Calculated properties

At the GFN1-xTB (tight binding) level, ZrMoS4 in P-6m2 (remark: doubtful: it relaxed to a cell whose proportions differ from the given one's by over 8%) shows a volume per atom of 19.5 Å3/atom.
At the rev-vdW-DF2 level, orthorhombic CuInClBr in Amm2 shows a calculated density of 5.384 g/cm³, a nearest-neighbor distance averaged over all atoms of 2.463 angstrom, a cell parameter a of 3.517 angstrom, a unit-cell parameter b of 5.099 angstrom, a c-axis lattice parameter of 10.10 angstrom and a mean distance between the copper site and the 3 closest atoms of 2.528 angstrom.
At the MACE-MPA-0 (machine-learned potential) level, monoclinic bismuth antimonide (BiSb) in P21/m (-3% uniaxial strain along [001]) shows a volume per atom of 34.4 Å3/atom.
At the PBEsol0 level, zinc-blende gallium(III) phosphide (+2% biaxial strain in the (110) plane, other dimensions held) shows a calculated bandgap energy of 2.73 eV. When unstrained GaP (F-43m) is measured, the band gap is 2.26 eV (approximate).
According to DFT-PBEsol, trigonal Zn2SnSe2Te in P3m1 (at 1.5 GPa) (remark: doubtful: it relaxed to a cell whose proportions differ from the given one's by over 8%) has a density of states within about 0.2 eV of the Fermi energy of 0.138 states/eV per atom.
At the DFT (LDA) level, wurtzite indium(III) antimonide shows a G_Hill of 21.80 GPa, a VRH-averaged elastic modulus E of 56.53 GPa, an energy relative to zinc blende of 11.10 meV/atom, a ν_H of 0.297, an empirical Vickers hardness estimate of 3.292 GPa and a v_L (polycrystal) of 3.599 km/s. Measurements on InSb (F-43m) find a shear modulus of 22.1 GPa (isotropic average of measured elastic constants), a Poisson's ratio of 0.298 (isotropic average of measured elastic constants) and a longitudinal speed of sound of 3.4 km/s. Measurements on InSb (zincblende, F-43m) find a Young's modulus of 61.9 GPa (isotropic polycrystal average) and a hardness of 230 kgf/mm².
According to DFT-r2SCAN, 2H-aluminium phosphide (-3.6% biaxial strain in the (11-20) plane) has an electron effective mass m* of 0.33 m0.
According to DFT-PBE, orthorhombic LuCr4Si2 in Pnnm has a largest local magnetic moment (spin contribution) of 0.000 μB.
At the DFT-PBE level, tetragonal MnFePtNi in P4mm (remark: not the ground state) shows a cell parameter a of 3.097 angstrom, a c-axis lattice parameter of 5.581 angstrom, a calculated density of 11.31 g/cm³ and a nearest-neighbor distance averaged over all atoms of 2.560 angstrom.
According to PET-MAD-S 1.6+D3(BJ) (machine-learned potential), 2H-tungsten diselenide (+1% biaxial strain in the (0001) plane) has a lowest q = 0 optical phonon frequency ν_opt (minus sign if imaginary) of 13.09 cm-1.
At the DFT-PBEsol level, triclinic BaPb2As2O8 in P1 (-2% biaxial strain in the (010) plane) shows a cell parameter a of 5.493 angstrom, a unit-cell parameter b of 5.815 angstrom, a c-axis lattice parameter of 7.464 angstrom, a calculated density of 7.049 g/cm³, a nearest-neighbor distance averaged over all atoms of 1.884 angstrom and a distance from lead to the closest atom in its first coordination shell of 2.341 angstrom.
According to DFT (LDA), a 2D form of WMoSe4 (+4% biaxial strain in its plane) has an ionisation energy of 5.60 eV.
According to PBE+D3(BJ), 3R-molybdenum(IV) sulfide in R3m (-1.5% biaxial strain in the (0001) plane) has a calculated direct gap E_g,dir of 1.970 eV.
At the WC level, monoclinic In2Sc3N5 in C2/m shows a calculated bandgap energy of 1.57 eV.
At the GW (G0W0 from PBE) level, trigonal MgZnO2 in P3m1 (+2.4% biaxial strain in the (0001) plane) shows a calculated bandgap energy of 3.28 eV. Experimentally, Mg0.5Zn0.5O (alloy) has a band gap of 4.5 eV (film, metastable solid solution).
At the PBE+D3 level, half-Heusler LiCdP shows an electron effective mass m* of 0.08 m0.
According to TASK, tetragonal CdSnO2 in P4mm (at 1.5 GPa) has a reciprocal of the direction-averaged inverse hole effective mass of 0.677 m0.
According to DFT-PBE, LaCrO3 in Pnma (spins alternating (110) planes) has a largest local magnetic moment (spin contribution) of 2.230 μB and a total energy with respect to the ferromagnetically initialized calculation of -96.74 meV per Cr atom. Experiment gives LaCrO3 (perovskite, Pnma) an ordered moment of 2.8 μB (for Cr).
According to DFT-PBE, orthorhombic MnFe2Pt in Pmm2 (-1.5% uniaxial strain along [010]) has a longest Fe bond length in the first coordination shell of 3.167 angstrom and an average Poisson strain of 0.645 %.
According to MACE-MPA-0 (machine-learned potential), tetragonal GaAlP2 in P-4m2 has a volume per atom of 20.8 Å3/atom.
At the DFT-PBEsol level, monoclinic GaAl2PAs2 in Cm shows a volume per atom of 22.0 Å3/atom.
According to LAK, rhombohedral CaLa2FeO6 in R-3 (+1% uniaxial strain along [0001]) has a largest local magnetic moment (spin contribution) of 1.898 μB.
At the PET-MAD-S 1.6 (machine-learned potential) level, monoclinic ZrTa2Mo3C6 in P2/m shows a lowest q = 0 optical phonon frequency ν_opt (minus sign if imaginary) of -66.09 cm-1.
At the PBE+D3(BJ) level, trigonal VSSe in P3m1 shows a volume per atom of 17.8 Å3/atom.